Computed values

r²SCAN predicts that tantalum niobium nitride (Ta5NbN3) (space group Cm, monoclinic) (-2% isotropic strain within the (001) plane) (remark: doubtful) has a strain energy of 16.68 meV/atom.
GGA-PBEsol predicts that Ga2In4PSb5 (space group P3m1, trigonal) has a volume per atom of 31.0 Å³/atom.
GGA-PBE predicts that PtTe (space group R-3m) has a density of states within about 0.2 eV of the Fermi energy of 0.484 states/eV per atom and a Fermi velocity averaged over the Fermi surface of 7.754 10⁵ m/s.
GGA-PBEsol gives Na6Cl5I (space group Cmmm, orthorhombic) (+1.5% isotropic strain within the (001) plane) a largest I–ligand distance in the first coordination shell of 3.104 angstrom and an ε⊥ (normal to the (001) plane) of -0.606 %.
HSEsol gives MnCdSSe (space group Cm, monoclinic) (applied [010]–[001] shear of +3.6%) a net magnetization of 0.00 Bohr magnetons per atom.
r²SCAN gives In2Al2As3Bi (space group R3m) a density of states within about 0.2 eV of the Fermi energy of 0.087 states/eV per atom.
GGA-PBEsol gives cadmium mercury sulfide (Cd4HgS5) (space group Imm2, orthorhombic) (+1% isotropic strain within the (001) plane) a hole effective mass (harmonic mean over directions) of 0.204 mₑ, a strain energy of 0.716 meV/atom and a mean in-plane normal stress in the tension-positive convention of 0.459 GPa.
When SiO2 (P6222) is measured, the volume is 13.23 Å³/atom (diffraction). Vashishta (force field) predicts that silicon(IV) oxide (space group P6222, hexagonal) has a volume per atom of 13.3 Å³/atom.
GGA-PBEsol predicts that NbC (space group P63/mmc) has a density of states within about 0.2 eV of the Fermi energy of 0.211 states/eV per atom.
HSE gives a two-dimensional crystal of molybdenum tin selenide (MoSnSe4) (cell parameters taken from VSnSe4) (remark: doubtful: this k-mesh is coarse for a metal) a vacuum work function of 5.31 eV.
Experiment gives SrTiO3 (Pm-3m) an electronic permittivity of 6.1 (from refractive index squared). GGA-PBEsol predicts that cubic strontium titanium oxide (space group Pm-3m, cubic) has a lowest zone-center optical phonon frequency (negative if imaginary) of -69.97 1/cm and a ⟨ε∞⟩ of 6.378.
GGA-PBEsol gives MgCd5S5Se (space group P3m1, trigonal) a volumetric mass density of 4.574 g/cc, an average nearest-neighbor distance ⟨dNN⟩ of 2.516 angstrom, an a-axis length of 4.141 angstrom, a c lattice constant of 20.18 angstrom and an average distance from the Mg site to its 4 nearest neighbors of 2.475 angstrom.
r²SCAN gives tantalum niobium nitride (TaNb2N3) (space group Pmn21, orthorhombic) (+0.8% isotropic strain within the (001) plane) a largest Nb–ligand distance in the first coordination shell of 2.248 angstrom and an ε⊥ (normal to the (001) plane) of -0.442 %.
GGA-PBEsol predicts that HfP2S6 (space group Fdd2, orthorhombic) has a hole effective mass (harmonic mean over directions) of 1.494 mₑ.
GGA-PBE predicts that the Fe-Co-Pd compound Fe2CoPd (space group P4/mmm, tetragonal) (-1.5% isotropic strain within the (001) plane) has a density of states within about 0.2 eV of the Fermi energy of 0.756 states/eV per atom, a Fermi velocity averaged over the Fermi surface of 3.334 10⁵ m/s, a spin polarisation near the Fermi level of -60.72 %, a maximum site-projected spin moment of 2.866 μ_B, a strain energy of 3.644 meV/atom and a mean in-plane normal stress in the tension-positive convention of -2.880 GPa.
GGA-PBEsol predicts that Si4CGe3 (space group Amm2, orthorhombic) (+1.6% uniaxial deformation along [010]) has an a-axis length of 3.704 angstrom, a b of 7.592 angstrom, a c lattice constant of 10.46 angstrom, a volumetric mass density of 3.864 g/cc, an average nearest-neighbor distance ⟨dNN⟩ of 2.172 angstrom and a smallest first-neighbour distance of silicon of 1.998 angstrom.
GGA-PBE gives AlScGaInO6 (space group Cm, monoclinic) (-1.5% isotropic strain within the (001) plane) a largest Sc–ligand distance in the first coordination shell of 2.230 angstrom and an ε⊥ (normal to the (001) plane) of 0.974 %.
PET-MAD-S 1.6+D3(BJ) (machine-learned potential) gives sodium yttrium tetrafluoride (space group R-3m, rhombohedral) a GH of 38.46 GPa, a Young's modulus E in the Hill approximation of 95.12 GPa, a C11 of 146.8 GPa, a C12 of 47.30 GPa, a C13 of 27.80 GPa and a C33 of 76.47 GPa.
GGA-PBEsol gives w-boron nitride (space group P63mc, hexagonal) (-3% isotropic strain within the (10-10) plane) a strain energy of 37.38 meV/atom and a mean in-plane normal stress in the tension-positive convention of -35.34 GPa.
DFT-LDA predicts that the Ru-Rh-Al compound RuRhAl (space group I4mm, tetragonal) has a density of states within about 0.2 eV of the Fermi energy of 1.381 states/eV per atom and a Fermi velocity averaged over the Fermi surface of 2.511 10⁵ m/s.
HSE06@PBE predicts that a sheet of Bi2S3 has a calculated minimum vertical band gap of 2.039 eV.
r²SCAN predicts that hafnium molybdenum nitride (HfMo2N3) (space group P-3m1, trigonal) (remark: doubtful: it includes the strain energy of another functional's geometry) has a heat of formation of -0.83 eV/atom.
RPBE predicts that tungsten tantalum silicide (W3TaSi8) (space group P2/m, monoclinic) has a density of states within about 0.4 eV of the Fermi energy of 0.226 states/eV per atom.
Experiment gives SiC (24-layer polytype, R3m) a volume of 10.37 Å³/atom (diffraction). r²SCAN predicts that 4H-carborundum (space group P63mc, hexagonal) has a volume per atom of 10.4 Å³/atom.